crystal & space group & system & method & atomic volume [Å³/atom] & expt. \\
\hline
InAlN2 & I41/amd & at 9 GPa & DFT (PBE) & 10.4 & - \\
ordered W0.75Mo0.25Se2 & Imm2 & biaxially strained by +0.8% in the (010) plane & PBE+D3(BJ) & 20.1 & - \\
NiFe & P-6m2 & - & DFT (PBEsol) & 10.7 & NiFe (P4/mmm): volume 11.49 Å³/atom (diffraction) \\
ZrN & P63/mmc & -1.5% biaxial strain in the (0001) plane & PET-MAD-S 1.6 (machine-learned potential) & 11.7 & unstrained ZrN (Fm-3m): volume 11.99 Å³/atom (diffraction) \\